Calculated properties

Calculations on the La-Au-In compound LaAu₄In (F4̄3m) with SOGGA yield a longitudinal speed of sound in a polycrystal of 3.379 km/s, a transverse speed of sound in a polycrystal of 1.425 km/s and an elastic Debye temperature of 176.1 K.

With DFT (PBEsol), we obtain for Ru2Co2Ni (P2/m) (-2% biaxial strain in the (001) plane) a lowest optical phonon at the zone centre (negative if imaginary) of 93.53 cm⁻¹.

With hybrid DFT (HSE06), we obtain for strontium tin telluride (Sr₄SnTe₅) (I4/mmm) (+1.5% strain along the [001] axis, no transverse cell relaxation) a calculated band gap of 1.21 eV.

Calculations on ordered InTe₀.₅S₀.₅ (P1) with SevenNet-l3i5+D3(BJ) (machine-learned potential) yield a highest zone-centre vibration of the computed cell of 245.3 cm⁻¹.

Calculations on the Cr-Al compound CrAl₂ (P6/mmm) with HISS (remark: doubtful: the run may have ended in a false, metastable or unconverged electronic or spin state; without LO-TO splitting) yield a highest zone-center phonon of 329 cm-1.

With DFT (r2SCAN), we obtain for tantalum titanium nitride (Ta₅TiN₆) (Imm2) a resistivity at 300 K of 18.8 μΩ cm.

With DFT (r2SCAN), we obtain for cesium aluminum selenide (CsAlSe₃) (Cc) (-0.8% (001) biaxial strain) an energy relative to the unstrained cell of 0.372 meV/atom and a mean in-plane stress, positive in tension of -0.247 GPa.

Calculations on YBS₃ (C2/m) (+2.25% (001) biaxial strain) with DFT (r2SCAN) yield an energy relative to the unstrained cell of 7.930 meV/atom and a mean in-plane stress, positive in tension of 3.074 GPa.

With SevenNet-l3i5 (machine-learned potential), we obtain for In₇NAs₆ (R3m) a volume of 27.4 Å³/atom.

Calculations on the Zr-Al compound Zr₂Al (P6₃/mmc) (using the Ti₂Al cell parameters) with hybrid DFT (HSE06) yield a calculated band gap of 0.00 eV. Experiment gives unstrained Zr2Al (phase not stated) a band gap of 0 eV (metallic, no gap).

Calculations on the Sr-Mg-Cu-Zn compound SrMgCu₂Zn₂ (P3̄m1) with DFT (PBEsol) yield a lowest optical phonon at the zone centre (negative if imaginary) of 83.73 cm⁻¹.

Calculations on ordered Mg₀.₅Cd₀.₅Te (R3m) (-3% strain along the [0001] axis, no transverse cell relaxation) with hybrid DFT (HSE06) yield a mean distance to the nearest neighbour of 2.774 Å, a shortest distance from Te to its first shell of neighbours of 2.755 Å and a longest distance from Te to its first shell of neighbours of 2.813 Å.

With PET-MAD-S 1.6 (machine-learned potential), we obtain for ordered In₀.₂₅Ga₀.₇₅Sb (R3m) a shear modulus (Hill average) of 25.75 GPa, a Young's modulus (Hill average) of 65.02 GPa, an elastic constant C11 of 83.32 GPa, an elastic constant C12 of 27.62 GPa, an elastic constant C13 of 23.79 GPa and an elastic constant C33 of 93.73 GPa.

Calculations on CsSrAs (P4/nmm) with DFT (PBEsol) (remark: without LO-TO splitting) yield a highest zone-center phonon of 154 cm-1.

With SevenNet-0+D3(BJ) (machine-learned potential), we obtain for O1-NiO₂ (+1.6% uniaxial strain parallel to [11̄00]) a volume of 9.8 Å³/atom.

Calculations on hafnium niobium tantalum carbide (HfNb₂TaC₄) (Pmm2) with DFT (r2SCAN) yield a density of states within about 0.2 eV of the Fermi level of 0.311 states/eV per atom.

Calculations on hafnium titanium nickel silicide (HfTiNi₂Si₈) (P2/m) with r2SCAN-L yield a density of states within about 0.4 eV of the Fermi level of 0.373 states/eV per atom.

With WC, we obtain for ZnGeN2 (I-42d) (+0.5% biaxial strain in the (001) plane) a calculated band gap of 1.57 eV. Measurements on unstrained ZnGeN2 (Pna21) find a band gap of 3.2 eV.

With HSE12, we obtain for Be5Pt (F-43m) a calculated band gap of 0.41 eV.

Calculations on indium gallium aluminum arsenide (In₂Ga₂AlAs₅) (I4̄m2) with DFT (PBEsol) yield a volume of 24.8 Å³/atom.

Calculations on YAlO2S (P4mm) with hybrid DFT (HSE06) (remark: doubtful) yield a hole mass (harmonic mean over directions) of 0.778 m_e.

Calculations on 1T-PdSe₂ (pressurized to 5 GPa) with PET-MAD-S 1.6 (machine-learned potential) (remark: without LO-TO splitting) yield a highest zone-center phonon of 243 cm-1. Experimentally, PdSe2 (orthorhombic puckered pentagonal layered, Pbca) at ambient pressure has a highest zone-centre phonon of 271.5 cm⁻¹ (300 K, Raman).

With r2SCAN+D3(BJ), we obtain for Mg5S4Te (I-4m2) (remark: without LO-TO splitting) a highest zone-center phonon of 395 cm-1.

With r2SCAN+rVV10+SOC, we obtain for Sn₄CGe₃ (P4̄m2) a volume of 24.9 Å³/atom.